First-principles data

## CdZnCl4 (I-4), (100) biaxial strain, ε_∥ = -1.5%, ε_⊥ = 0
HSE06@PBE results
computed VBM–CBM gap: 4.97 eV

## MgZn2O3 (Cm), Cm order with 44% unlike pairs
PBEsol+U results
computed VBM–CBM gap: 1.92 eV
measured: MgZn2O3 (alloy, P63mc): band gap 3.99 eV (film, optical transmission)

## Mn (Im-3m)
PBEsol results
remark: not the ground state
K_0: 264 GPa
measured: Mn (I-43m): bulk modulus 131 GPa (powder, X-ray diffraction in a diamond anvil cell to 42 GPa)

## ZnSiO3 (R32), +2% biaxial strain in the (0001) plane
rigid-ion Morse (force field) results
cell volume per atom: 9.2 Å³/atom
measured: unstrained ZnSiO3 (C2/c): volume 11.05 Å³/atom (diffraction)

## Sr2FeVO6 (P4/mmm)
PBEsol results
unit cell dimension a: 3.822 Å
length of lattice vector c: 7.613 Å
density ρ: 5.645 g cm⁻³
mean distance to the closest neighbouring atom: 2.042 Å

## zinc-blende MgSe
HSE06@PBE results
computed minimum vertical band gap: 3.555 eV
measured: band gap 4.05 eV (zinc blende, 300 K)

## AuCuO4F2, sheet
SevenNet-0 (machine-learned potential) results
remark: doubtful: it relaxed to a cell whose proportions differ from the given one's by over 8%
E_f: -0.44 eV/atom

## In3Ag5O4 (Cm)
PBEsol results
remark: doubtful: the gap is so narrow that the bands may be crossed or inverted
computed minimum vertical band gap: 0.329 eV

## PbSbS2Br (C2/m), +1% strain applied along the [100] axis
WC results
cell volume per atom: 28.2 Å³/atom

## NaTiAs (P4/nmm)
PET-OMat-S (machine-learned potential) results
K_0: 41 GPa

## SnGe2Te3 (I4/mmm), at a pressure of 3 GPa
PBEsol results
relative volume change: -5.115 %

## Cd3SeTe2 (P3m1)
r2SCAN results
cell volume per atom: 33.1 Å³/atom